{"compound": "tetragonal MnO", "space_group": "I-4m2", "method": "DFT-LDA", "maximum spin magnetic moment on a single atom [μB]": 3.308, "expt.": "MnO (Fm-3m): ordered moment 4.79 μB (for Mn)"}
{"compound": "monoclinic MgZnCl4", "space_group": "C2/m", "system": "under biaxial strain of +3.6% in the (100) plane", "method": "CHGNet 0.3.0+D3(BJ) (machine-learned potential)", "strain energy Es [meV per atom]": 11.58, "average in-plane normal stress (+ tensile, − compressive) [GPa]": 2.377}
{"compound": "orthorhombic HfO2", "space_group": "Pca21", "system": "under biaxial strain of +3% in the (001) plane", "method": "GW (G₀W₀@PBEsol)", "theoretical electronic band gap [eV]": 6.11, "expt.": "unstrained HfO2 (phase not stated): band gap 5.8 eV"}
{"compound": "rhombohedral RbLaS2", "space_group": "R-3m", "system": "under biaxial strain of -2% in the (0001) plane", "method": "DFT (PBE)", "remark": "without LO-TO splitting", "highest phonon wavenumber at q = 0 (without LO–TO splitting) [cm-1]": 243}
{"compound": "rhombohedral CdPbSe2", "space_group": "R-3m", "method": "DFT-LDA", "bulk elastic modulus [GPa]": 69}
{"compound": "monoclinic NiWO4", "space_group": "P2/c", "system": "under uniaxial strain of -1.5% in the [001] direction", "method": "DFT (PBEsol)", "theoretical electronic band gap [eV]": 0.41, "expt.": "NiWO4 (P2/c): optical gap 3.0 eV (from a Tauc plot that assumes an indirect gap, at room temperature, by optical absorption, on a platelet of compacted powder)"}
{"compound": "Co3Cu3Sn2", "space_group": "R3m", "method": "RPBE", "DOS within ~0.2 eV of EF [states/eV per atom]": 0.717, "spin polarization near the Fermi level [%]": -40.17, "maximum spin magnetic moment on a single atom [μB]": 1.469}
{"compound": "rhombohedral ScZnAlO4", "space_group": "R3m", "system": "under biaxial strain of -1.2% in the (0001) plane", "method": "DFT (r2SCAN)", "volume per atom [Å^3/atom]": 10.6}